Simulation summary

At the r2SCAN level, tetragonal LaLuV2O8 in I-4m2, tetragonal ((001)-plane biaxial strain: +1%) shows a calculated minimum vertical band gap of 3.393 eV.
At the HISS+SOC level, rhombohedral Pb3Sn2S2Se3 in R3m, rhombohedral (remark: doubtful: the cells may differ in a second way, such as a distortion that only some of them made, so their differences needn't come from the stated change) shows a calculated minimum vertical band gap of 0.587 eV.
Experiment gives HfO2 (phase not stated) a smallest direct gap of 5.9 eV. At the RS-DDH level, cotunnite hafnium oxide shows a calculated minimum vertical band gap of 5.151 eV.
At the HISS+SOC level, orthorhombic AlInGa2As3Sb in Amm2, orthorhombic shows a calculated minimum vertical band gap of 0.593 eV.
According to optPBE-vdW, monoclinic gallium monochloride (GaCl) in C2/m, monoclinic (under +2.4% shear between [100] and [010]) has a calculated minimum vertical band gap of 0.346 eV.
According to r2SCAN+D3(BJ)-ATM, Cs2HfF6 in P-3m1 has a calculated minimum vertical band gap of 8.293 eV.
At the HSE06+D3(BJ) level, monoclinic Li2CS3 in P2_1/m, monoclinic shows a calculated minimum vertical band gap of 2.471 eV and a directional harmonic mean hole mass ⟨1/mh*⟩⁻¹ of 1.265 m₀.
According to GW (G₀W₀@PBE), orthorhombic chlorine azide (N3Cl) in Cmc2_1, orthorhombic (at p = 2 GPa) has a calculated minimum vertical band gap of 5.321 eV.
At the r2SCAN level, Ge3Si7 in Imm2 (+0.5% uniaxial strain along [010]) shows a calculated minimum vertical band gap of 0.590 eV.
According to HSE06+D3(BJ), monoclinic ZrTiSe4Br4 in C2, monoclinic has a calculated minimum vertical band gap of 1.712 eV and a directional harmonic mean hole mass ⟨1/mh*⟩⁻¹ of 1.407 m₀.
At the MS-PBEl level, monoclinic Ga2AlSbAs2 in Cm, monoclinic shows a calculated minimum vertical band gap of 0.817 eV.
According to HSE06, tetragonal MgCu2PbTe4 in I-42m, tetragonal (remark: doubtful) has a calculated minimum vertical band gap of 0.209 eV.
At the LDA level, tetragonal LaYNb2O8 in I-4, tetragonal shows a calculated minimum vertical band gap of 4.009 eV.
According to evGW0@r2SCAN, Ba2Nb2O7 in C2/m (+3% uniaxial strain along [010]) has a calculated minimum vertical band gap of 5.991 eV.
As measured, BAs (zinc blende, F-43m) at ambient pressure has a smallest direct gap of 4.12 eV (300 K, spectroscopic ellipsometry). According to DD-RSH-CAM, w-boron arsenide (at p = 16 GPa) has a calculated minimum vertical band gap of 3.513 eV.
According to PBEsol, tetragonal LuMgNO in P4/mmm, tetragonal has a calculated minimum vertical band gap of 0.736 eV.
At the AK13 level, Zn5S2SeTe2 in R3m (+1.5% uniaxial strain along [1-100], other dimensions held) shows a calculated minimum vertical band gap of 1.539 eV.
At the HSE06 level, monoclinic Ca2VAsO7 in Cm, monoclinic (uniaxially strained by +0.5% along [100]) shows a calculated minimum vertical band gap of 5.405 eV.
Experimentally, RuGe (P213) has a band gap of 0.15 eV (B20 cubic, ceramic, electrical resistivity). According to LAK, B20 RuGe in P213 has a calculated minimum vertical band gap of 0.357 eV.
At the HSE06 level, trigonal TlMgGaCl6 in P312, trigonal (fixed TlMgInCl6 cell) shows a calculated minimum vertical band gap of 4.636 eV.
At the HSE06 level, trigonal Cd2OS in P3m1, trigonal (at p = 1 GPa) shows a calculated minimum vertical band gap of 0.576 eV.
At the DD-RSH-CAM level, monoclinic calcium tungstate (CaWO4) in P2/c, monoclinic (ε_biax = +1.6% in the (100) plane, all other strains zero) shows a calculated minimum vertical band gap of 6.634 eV.
According to r2SCAN, rhombohedral Cs2PbSe2O8 in R-3m, rhombohedral has a calculated minimum vertical band gap of 4.646 eV.
At the r2SCAN level, orthorhombic lithium stannate (Li2SnO3) in Cmc2_1, orthorhombic shows a calculated minimum vertical band gap of 2.718 eV.
According to revTPSS, Ti3SnO8 in P-43m has a calculated minimum vertical band gap of 2.471 eV.
According to HSE06, trigonal KLiBeTe2 in P3m1, trigonal has a calculated minimum vertical band gap of 2.382 eV, a directional harmonic mean hole mass ⟨1/mh*⟩⁻¹ of 0.484 m₀, a G_VRH of 14.87 GPa, a Hill-averaged Young's modulus of 37.87 GPa, an elastic modulus C11 of 49.03 GPa and an elastic modulus C12 of 23.83 GPa.
According to r2SCAN, cubic Cs2LiGaF6 in Fm-3m, cubic has a calculated minimum vertical band gap of 7.200 eV.
At the GW (G₀W₀@HSE06) level, GaNbO4 in I-4 (+1% uniaxial strain along [110]) shows a calculated minimum vertical band gap of 7.557 eV.
According to PBEsol, tetragonal BaCu2O2 in I4_1/amd, tetragonal (under +1.5% shear between [100] and [001]) has a calculated minimum vertical band gap of 1.231 eV.
At the HSE06 level, tetragonal Al4PAs2Sb in I-4, tetragonal shows a calculated minimum vertical band gap of 1.750 eV.
As measured, SiO2 (P42/mnm) has an optical gap of 8.75 eV (single crystal, 290 K, optical absorption threshold). At the DD-PBE0+SOC level, SiO2 in Ibam shows a calculated minimum vertical band gap of 10.46 eV.
At the HSE06 level, GeSiO4 in I41md (-1% uniaxial strain along [110]) shows a calculated minimum vertical band gap of 5.333 eV.